Computed values

Y<sub>2</sub>CBrCl [Cm], Cm order / rev-vdW-DF2 (remark: doubtful) / directional harmonic mean hole mass ⟨1/m<sub>h</sub>*⟩⁻¹ 1.037 m_0
TiWO5 [Amm2], -3% biaxial strain in the (010) plane / r²SCAN (remark: doubtful) / strain energy 38.86 meV per atom
KPbGeO3F [P-6m2] / GW (G0W0 from r2SCAN) / calculated band gap E<sub>g</sub> 5.04 eV
TaMoSi<sub>2</sub>C<sub>4</sub> [P3m1] / PET-OMat-S (machine-learned potential) (remark: without LO-TO splitting) / highest phonon wavenumber at q = 0 (without LO–TO splitting) 783 cm^-1
InFe2U [Fm-3m] / MACE-MPA-0 (machine-learned potential) / atomic volume 16.9 Å³ per atom
intermetallic Sc<sub>2</sub>Ni<sub>8</sub>ZnAu [P-4m2] / PET-OMat-S (machine-learned potential) / atomic volume 13.0 Å³ per atom
Ti4Ni4GeSi3 [Pm], +1% uniaxial strain along [100], other dimensions held / DFT-LDA / near-Fermi-level density of states (DOS, window half-width ≈ 0.4 eV) 0.541 states/eV per atom
Ag<sub>2</sub>CdGeSeTe<sub>3</sub> [Aem2], Cm order with 42% unlike pairs / CAM-B3LYP (remark: doubtful: it includes the strain energy of another functional's geometry) / total energy minus that of the Cm configuration in which 50% of pairs are unlike 0.422 meV per atom
intermetallic NbIr<sub>3</sub>Al<sub>2</sub> [P4/mmm] / SG4 / calculated band gap E<sub>g</sub> 0.00 eV
calcium titanium nitride (Ca<sub>4</sub>TiN<sub>4</sub>) [P-1], -3% uniaxial strain along [001], other dimensions held / MACE-MPA-0 (machine-learned potential) / strain energy 4.940 meV per atom / tension-positive uniaxial stress -3.359 GPa
In<sub>4</sub>Al<sub>2</sub>Sb<sub>3</sub>As<sub>3</sub> [P-4m2] / HSE (remark: doubtful: it includes the strain energy of another functional's geometry) / formation enthalpy -0.31 eV per atom
Mn<sub>2</sub>AlB<sub>2</sub> MAB phase / GGA-PBEsol / cell length a 2.870 angstrom / lattice constant b 11.00 angstrom / cell length c 2.798 angstrom / density ρ 5.960 g/cm^3 / mean nearest-neighbour distance 1.991 angstrom / minimum first-shell distance around Al 2.261 angstrom; vs lab value: a = 2.918, b = 11.038, c = 2.893 Å (orthorhombic Fe2AlB2-type MAB phase, single crystal, on the paper's own axes)
intermetallic Ag<sub>2</sub>AuIn [P4/mmm] / PET-OMat-S (machine-learned potential) / Hill-averaged shear modulus G<sub>H</sub> 16.07 GPa / Hill-averaged Young's modulus 45.34 GPa / C11 97.83 GPa / C12 89.76 GPa / C13 72.05 GPa / C33 101.1 GPa
lead hydride (PbH<sub>4</sub>) [C2/c] / G0W0+BSE / binding energy of the first direct exciton 0.705 eV / energy of the first bright exciton 6.148 eV / refractive index at 589 nm including excitonic effects 1.771
Ga2AlN2Sb [P63mc] / HSE06+D3(BJ) (remark: doubtful) / near-Fermi-level density of states (DOS, window half-width ≈ 0.4 eV) 0.139 states/eV per atom
Ni5Ir [P4/mmm] / MACE-MPA-0 (machine-learned potential) / Hill-averaged shear modulus G<sub>H</sub> 106.6 GPa / Hill-averaged Young's modulus 278.1 GPa / C11 387.9 GPa / C12 140.5 GPa / C13 192.0 GPa / C33 309.3 GPa